Sc2Ge2Se5 (P-3m1), sheet, 1 layer by DFT-LDA → valence band maximum below the vacuum level 6.26 eV
FHfN (110) surface (F-43m, cubic), 9.1 Å film by HSE06@PBE → computed E_g (direct) 4.512 eV
SnGe (Fmmm), (100) surface, 8.2 Å film by GGA-PBE → mean NN distance 2.723 angstrom, extent of the slab's atomic coordinates along the surface normal 5.776 angstrom, min. internuclear distance 2.544 angstrom
AsB2Ga2N2Sb (Pm, monoclinic) by r²SCAN → density of states within about 0.4 eV of the Fermi energy 0.051 states/eV per atom, enthalpy of mixing ΔH_mix from the Pmn21 end members GaBNAs and GaBNSb 31.33 meV per atom
AlGa3N4 (Cm, monoclinic), point defect Zn_{Ga} (site 1 of 6), 8.33% Zn by r²SCAN → computed widest DOS gap near the Fermi level E_F 2.601 eV, computed electronic gap between occupied and empty levels 0.000 eV; vs measured: Al0.25Ga0.75N (alloy, amorphous): optical gap 4.1 eV (film, from transmission cutoff near 300 nm, UV-visible transmission)
Hf3Ge3N4O6 (Amm2) by DFT-LDA (remark: doubtful: it includes the strain energy of another functional's geometry) → enthalpy of mixing ΔH_mix from the Cmcm end members Hf3N2O3 and Ge3N2O3 109.0 meV per atom
HfSSe (P21/m), sheet, 2 layers by HSEsol → computed E_g (direct) 1.367 eV
KO3Sb (R-3, rhombohedral) by MACE-MPA-0 (machine-learned potential) → volume per atom 16.0 Å³ per atom; vs measured: volume 15.11 Å³/atom (diffraction)
AlInSb2 (I-42d, tetragonal) by PBE+D3(BJ) → elastic modulus C44 32.39 GPa, VRH Poisson's ratio 0.278, hardness (Vickers, empirical estimate) 3.769 GPa, v_L (polycrystal) 4.035 km/s, aggregate shear-wave velocity V_S 2.236 km/s, Debye characteristic temperature from elastic data 233.5 K
Ca8Cl15S (Cm, monoclinic), far pair by PBE+D3(BJ) → total spin moment m_s of the cell 2 μB, maximum local spin moment 0.612 μB
S8SnTiW2 (C2/m, monoclinic) by DFT-LDA (remark: doubtful: it includes the strain energy of another functional's geometry) → enthalpy of mixing ΔH_mix from the Imma end members WSnS4 and WTiS4 -9.682 meV per atom
MoS2, 2D sheet by r²SCAN+rVV10 → average in-plane Young's modulus of the sheet 134.8 N/m